{"compound": "Ca3Ir4Ge4", "space_group": "I-43m", "method": "r²SCAN", "remark": "metallic, and in good metals electrons carry most of the heat", "electronic contribution to the thermal conductivity at 300 K (Wiedemann–Franz law) [W m-1 K-1]": 4.1, "bulk-to-shear modulus ratio": 2.94, "longitudinal sound velocity [km s⁻¹]": 4.63, "transverse elastic wave velocity v_t [km s⁻¹]": 2.24, "Debye velocity [km s⁻¹]": 2.51, "Debye temperature [K]": 277, "κ_min [W m-1 K-1]": 0.69, "experiment": "Debye temperature = 235 K (polycrystal, calorimetric, relaxation calorimetry)"}
{"compound": "AcHCl2", "space_group": "P21/m", "method": "HSE06", "theoretical energy band gap [eV]": 5.26}
{"compound": "LaSc2Ga", "space_group": "P4/mmm", "method": "r²SCAN", "magnetization M [μ_B/atom]": 0.00}
{"compound": "C13H14F3NO3", "space_group": "P21", "method": "r2SCAN+rVV10", "electron m* (∥ b) [m₀]": 7.6, "effective electron mass at 13° to the c direction [m₀]": 29}
{"compound": "NiS2O6F2", "space_group": "P-3", "method": "GW (G0W0 from r2SCAN)", "theoretical energy band gap [eV]": 7.13}
{"compound": "Ba3ZnU2O9", "space_group": "P-3m1", "method": "r2SCAN+U shifted to the HSE06 gap", "refractive index for 589 nm light polarised normal to the c axis": 2.08, "index of refraction along c at a wavelength of 589 nm": 2.10}
{"compound": "Y4Zn2InAl", "space_group": "R-3m", "method": "r²SCAN", "quadrupole asymmetry parameter for aluminum": 0.00, "size of the Al NMR quadrupolar coupling C_Q [MHz]": 0.150, "highest ν_NQR(Al) [MHz]": 0.045}
{"compound": "La2ZnAl3", "space_group": "Fmmm", "method": "r²SCAN", "interband ε_2 averaged over 800–2500 nm": 23}
{"compound": "Y2Cu3Zn4Al", "space_group": "P-4m2", "method": "r²SCAN", "Cu–Zn nearest-neighbor distance [Å]": 2.39, "Zn–Al nearest-neighbor distance [Å]": 2.50, "Y–Cu nearest-neighbor distance [Å]": 3.05}
{"compound": "CdSbO2I", "space_group": "P2_1/m", "method": "r²SCAN", "avg. Bader charge (Cd) [e]": 1.20, "avg. Bader charge (Sb) [e]": 1.89, "avg. Bader charge (O) [e]": -1.28, "avg. Bader charge (I) [e]": -0.53}
{"compound": "Au6Zn2Ga", "space_group": "C2/m", "method": "r²SCAN", "electron occupation of the 4p subshell per gallium atom": 2.7, "centroid of the occupied Ga 4p PDOS (E_F = 0) [eV]": -4.49}
{"compound": "RhPdGaAl", "space_group": "P4mm", "method": "r²SCAN", "G [GPa]": 60.0, "elastic modulus (E) [GPa]": 163, "ν": 0.35, "ρ [g/cm3]": 9.15, "bulk modulus under hydrostatic loading [GPa]": 184, "universal anisotropy": 1.8}